Computed values

Al4BaGa2 (space group #65) was studied in HSE06 (remark: doubtful: it includes the strain energy of another functional's geometry), where its E_form equals -0.2 eV/atom.
Within HSE06, AlB6N4P3 (space group R3m) (remark: doubtful: it includes the strain energy of another functional's geometry) is found to have an E_form of -0.5 eV/atom.
half-Heusler GaLiSi was studied in PET-OMat-S+D3(BJ) (machine-learned potential), where its E_form equals -0.2 eV/atom.
CuGe2Ni3Si2Sr4 (space group #42) was studied in MACE-MPA-0 (machine-learned potential), where its E_form equals -0.4 eV/atom.
Within HSE06, Pd3Te4 (space group #12) is found to have an E_form of -0.4 eV/atom.
Co2NiPt3 (space group #123) was studied in r2SCAN (remark: doubtful: it includes the strain energy of another functional's geometry), where its E_form equals -0.1 eV/atom.
Experimentally, SrHfO3 (Pnma) has a formation enthalpy of -1784 kJ/mol (298 K, Kubaschewski's thermochemical tables). Within SevenNet-0 (machine-learned potential), tetragonal perovskite strontium hafnium oxide is found to have an E_form of -3.4 eV/atom.
Within PBEsol, C4NbW3 (space group #42) is found to have an E_form of -0.2 eV/atom.
Within HSE06, HfMo4O16Zr (space group #5) is found to have an E_form of -2.4 eV/atom.
GaIn5S3Se3 (space group #8) was studied in r2SCAN+D3(BJ), where its E_form equals -0.7 eV/atom.
As4Sc5Se (space group #87) was studied in PBEsol, where its E_form equals -1.5 eV/atom.
Within PBEsol, AgCrSe3Sn (space group #63) is found to have an E_form of -0.3 eV/atom.
Within HSE06, Ca3PClIBr (space group Pmmm) is found to have an E_form of -1.9 eV/atom.
Mg2ScZn (space group #139) was studied in PBEsol, where its E_form equals -0.2 eV/atom.
Within HSE06, ordered Ta0.5Nb0.5S2 (space group #109) is found to have an E_form of -1.0 eV/atom.
GaAl7P7As (space group Cm) was studied in r2SCAN+D3(BJ), where its E_form equals -0.7 eV/atom.
CuGePSe (space group #160) was studied in PET-OMAD-S (machine-learned potential), where its E_form equals -0.2 eV/atom.
Within PET-OMat-S (machine-learned potential), Al2Co3Cu (space group #156) is found to have an E_form of -0.1 eV/atom.
In the lab, Ag3AuSe2 (I4132) shows a formation enthalpy of -77.17 kJ/mol, or -0.1333 eV/atom (powder, 298.15 K, EMF of solid-state galvanic cells). Within WC, Ag3AuSe2 (space group #214) (remark: doubtful: it includes the strain energy of another functional's geometry) is found to have an E_form of 0.0 eV/atom.
ScPtSn (space group P-62m) was studied in WC, where its E_form equals -1.0 eV/atom.
Within r2SCAN, Co3ScTi2 (space group #123) is found to have an E_form of -0.4 eV/atom.
Within r2SCAN+D3(BJ), InGa2Te2Se (space group Cm) is found to have an E_form of -0.5 eV/atom.
Within HSE06, C3Hf4 (space group #166) (remark: doubtful: it includes the strain energy of another functional's geometry) is found to have an E_form of -0.9 eV/atom.
HfLaN3Nb (space group #11) was studied in SevenNet-l3i5 (machine-learned potential), where its E_form equals -1.4 eV/atom.